{"formula": "α-SnSe", "sg": "Pnma", "case": "+3.6% shear strain between [100] and [010]", "xc": "r2SCAN+rVV10", "calculated E_g^dir [eV]": 1.149, "lab value": "unstrained SnSe (orthorhombic (GeS-type, Pnma)): smallest direct gap 1.07 eV (single crystal, 20 K, photoreflectance)"}
{"formula": "CuNb₁₃O₃₃ (copper niobium oxide)", "sg": "C2/m", "case": "(100)-plane biaxial strain: +1.5%", "xc": "CAM-B3LYP", "remark": "doubtful: the k-mesh, or the interpolation on it, may be too coarse", "calculated E_g^dir [eV]": 6.152}
{"formula": "In₃AlAs₂Sb₂", "sg": "Amm2", "case": "fixed In₃AlP₂Sb₂ cell", "xc": "HSE06", "calculated E_g^dir [eV]": 0.659}
{"formula": "K3AlF6", "sg": "Fm-3m", "case": "started as Immm", "xc": "evGW0@r2SCAN", "remark": "doubtful: differences from other cells or methods may come from unequal k-meshes, smearings or other settings", "calculated E_g^dir [eV]": 11.10}
{"formula": "In2TiBr2I4", "sg": "C2/m", "case": "on the lattice of In2ZrBr2I4", "xc": "r2SCAN", "calculated E_g^dir [eV]": 1.086}
{"formula": "ZnTiF₆ (zinc titanium fluoride)", "sg": "R-3", "xc": "HSE06", "calculated E_g^dir [eV]": 6.431}
{"formula": "GaAlN2", "sg": "Cm", "xc": "PBE0@PBE", "calculated E_g^dir [eV]": 4.935}
{"formula": "Cs₃TaSe₄ (cesium tantalum selenide)", "sg": "I-42m", "case": "at a pressure of 1.5 GPa", "xc": "DD-RSH-CAM", "calculated E_g^dir [eV]": 4.258}